Computed values

NiPt3Pd8Tl4 [I4/mmm] by r²SCAN => cell volume per atom 16.5 Å^3/atom
MgTi4InN2 [P-6m2] by GGA-PBEsol => cell volume per atom 14.2 Å^3/atom
B19 WIr [Pmma] by GGA-PBEsol => cell volume per atom 14.7 Å^3/atom; vs experiment: volume 14.78 Å³/atom (diffraction)
ZnInGa [P-1] by r²SCAN => cell volume per atom 19.7 Å^3/atom
WMoS2Se2 [C2/m] by SevenNet-l3i5+D3(BJ) (machine-learned potential) => cell volume per atom 18.3 Å^3/atom
ZrMnGe [I4/mmm] by GGA-PBEsol => cell volume per atom 15.9 Å^3/atom
Sc2Co3Au4 [Fmmm] by MACE-MPA-0 (machine-learned potential) => cell volume per atom 16.0 Å^3/atom
NbPtNi4 [F-43m] by GGA-PBEsol => cell volume per atom 12.0 Å^3/atom
Cs2Rb2Cd4Sb3As [I4mm] by GGA-PBEsol => cell volume per atom 33.3 Å^3/atom
Al2SiS [I-42d] by HSE => cell volume per atom 21.6 Å^3/atom
La4Zn2O [I4/mmm] by GGA-PBEsol => cell volume per atom 25.8 Å^3/atom
TiFe2Co5 [I4/mmm] by EAM (force field) => cell volume per atom 11.9 Å^3/atom
Ag7AuAl6 [Amm2] by GGA-PBEsol => cell volume per atom 16.1 Å^3/atom
Zr2CrN3 [Immm] by r²SCAN => cell volume per atom 11.2 Å^3/atom
Zr3Ta3Ir2 [R32] by GGA-PBEsol => cell volume per atom 17.9 Å^3/atom
ScNbGe [P4/nmm] by r²SCAN => cell volume per atom 19.0 Å^3/atom
Sn2InSbSe5 [Cmc21] by rVV10 => cell volume per atom 28.5 Å^3/atom
Lu3ScH4O4Se4 [Cm] by r²SCAN => cell volume per atom 15.5 Å^3/atom
La2Ir2Pt4Zn [C2/m] by r²SCAN => cell volume per atom 18.8 Å^3/atom
LaFeSi3 [I4mm] by r²SCAN => cell volume per atom 17.0 Å^3/atom
Ta3Fe [Pm-3n] by r²SCAN => cell volume per atom 16.1 Å^3/atom
Cu2AsCl [P3m1] by r²SCAN => cell volume per atom 17.1 Å^3/atom
AuAg [P-6m2] by GGA-PBEsol => cell volume per atom 16.8 Å^3/atom
CsCrSe2 [R-3m] by GGA-PBEsol => cell volume per atom 25.1 Å^3/atom